compound & symmetry & system & method & remark & result & experiment \\
\hline
rhombohedral CrCuS2 (11-20) & R3m, no. 160 & thickness t = 3.5 Å & DFT (PBEsol) & - & largest atomic spin magnetic moment 2.832 μB & - \\
Zr6Bi2As & P31m & Sb substituting for Bi, 1 in 6 & r²SCAN+D3(BJ)+SOC & - & D(E) averaged from about 0.4 eV below to about 0.4 eV above EF 0.758 states/eV per atom & - \\
monoclinic Cd2Ag3CuI8 & C2, no. 5 & - & r2SCAN meta-GGA & doubtful: two programs disagree under PBEsol & directionally averaged hole effective mass (harmonic mean) 0.928 mₑ & - \\
orthorhombic SiGe & Imm2, no. 44 & neutral Si vacancy (site 3 of 5), supercell of 32 atoms, under silicon-rich conditions & LAK & doubtful: it includes the strain energy of another functional's geometry & E_f 3.42 eV & - \\
K3TiTa2O9 & P-3m1 & neutral O vacancy (next to 2 Ta), 30-atom cell & r²SCAN+D3(BJ) & - & D(E) averaged from about 0.4 eV below to about 0.4 eV above EF 0.000 states/eV per atom & - \\
tetragonal PtPdCaGe2 & I-4m2, no. 119 & Co at the Pd position, 1 out of 5 & r2SCAN meta-GGA & - & lattice parameter a 4.263 Å; unit cell dimension c 10.20 Å; average distance from the impurity site to the 4 nearest atoms 2.383 Å; change in cell volume per atom -1.442 % & - \\
trigonal PtIrBaO6 & P312, no. 149 & - & HSE06 hybrid DFT & - & largest atomic spin magnetic moment 1.272 μB & - \\
monoclinic NbScO4 (110) & C2/m, no. 12 & thickness t = 7.4 Å & r2SCAN meta-GGA & - & theoretical bandgap energy 4.11 eV & bulk NbScO4 (monoclinic wolframite-type, P2/c): band gap = 4.8 eV (powder, UV-vis diffuse reflectance) \\
rhombohedral NiMgO3 (0001) & R-3, no. 148 & thickness t = 18.0 Å & DFT (PBEsol) & - & specific surface energy 0.84 J/m2 & - \\
SrNiCu2 & R3m & (11-20) surface, 4.1 Å film & HSE06 hybrid DFT & - & theoretical bandgap energy 0.00 eV & - \\
NbCuTe2 & P21/m & (010) surface, 3.8 Å film & HSE06 hybrid DFT & doubtful: it includes the strain energy of another functional's geometry & specific surface energy 0.47 J/m2 & - \\
cubic CoInSb & F-43m, no. 216 & neutral In vacancy, simulation box of 24 atoms & rev-vdW-DF2 & - & D(E) averaged from about 0.4 eV below to about 0.4 eV above EF 0.864 states/eV per atom & - \\
CoRh2S4 & Fd-3m & As substituting for S, 6.25% As & optPBE-vdW & - & D(E) averaged from about 0.4 eV below to about 0.4 eV above EF 0.560 states/eV per atom & - \\
Na2LiTaS4 & P-42m & Mo substituting for Ta, 1 in 4 & r2SCAN meta-GGA & - & theoretical largest energy gap near the Fermi level 2.084 eV; theoretical HOMO-LUMO gap 0.247 eV & - \\
orthorhombic Al2CuIr & Cmme, no. 67 & - & SevenNet-l3i5 (machine-learned potential) & - & atomic volume 13.6 Å^3/atom & - \\
tetragonal KBH4 (001) & - & thickness t = 9.8 Å & PBEsol+D3(BJ) & - & electron affinity χ 0.71 eV & - \\
trigonal Nb2Li2Se3S (11-20) & P3m1, no. 156 & thickness t = 5.2 Å & HSE06 hybrid DFT & - & theoretical bandgap energy 0.67 eV & - \\
hexagonal Fe3W2P (10-10) & P63/mmc, no. 194 & thickness t = 12.3 Å & r2SCAN meta-GGA & - & work function 4.72 eV & - \\
tetragonal Nb5Te4 & I4/m, no. 87 & - & r2SCAN meta-GGA & - & lattice parameter a 10.37 Å; unit cell dimension c 3.707 Å & a = 10.231, c = 3.719 Å (Ti5Te4 type) \\
trigonal NbTa2CN2 (11-20) & P3m1, no. 156 & thickness t = 5.9 Å & DFT (PBEsol) & - & specific surface energy 3.18 J/m2 & - \\
trigonal Mg5CaP4 (11-20) & P-3m1, no. 164 & thickness t = 4.2 Å & HSE06 hybrid DFT & - & theoretical minimum direct band gap 2.070 eV & - \\
LaY2In3Se6 & C2/m & - & PET-OMAD-S (machine-learned potential) & - & formation energy from the elements -1.27 eV atom⁻¹ & - \\
tetragonal InZn3Pd4La2 & P-4m2, no. 115 & neutral La vacancy, simulation box of 30 atoms & r²SCAN+SOC & - & D(E) averaged from about 0.4 eV below to about 0.4 eV above EF 0.529 states/eV per atom & - \\
orthorhombic GaInPAs & P2221, no. 17 & Se at the As position, 1 out of 8 & r²SCAN+rVV10 & - & energy of substitution 0.43 eV & - \\